Compound & Space group & Case & Method & Remark & Highest zone-center phonon [cm⁻¹] & measured \\
\hline
calcite CCaO$_{3}$ & - & biaxial ε$_{∥}$ = +2.25%, (10-10) plane & r2SCAN meta-GGA & without LO-TO splitting & 1435 & CCaO3 (calcite, R-3c): highest zone-centre phonon 1440 cm⁻¹ (powder, film, micro-Raman) \\
GeMg$_{3}$Rh$_{3}$ & R-3m & - & GGA-PBEsol & without LO-TO splitting & 387 & - \\
InNi$_{2}$PdSb & P3m1 & - & GGA-PBEsol & without LO-TO splitting & 275 & - \\
monoclinic O$_{3}$Y$_{2}$ & C2/m & +0.75% [100] uniaxial strain & r2SCAN meta-GGA & without LO-TO splitting & 609 & unstrained O3Y2 (Ia-3): highest zone-centre phonon 592 cm⁻¹ (powder, Raman) \\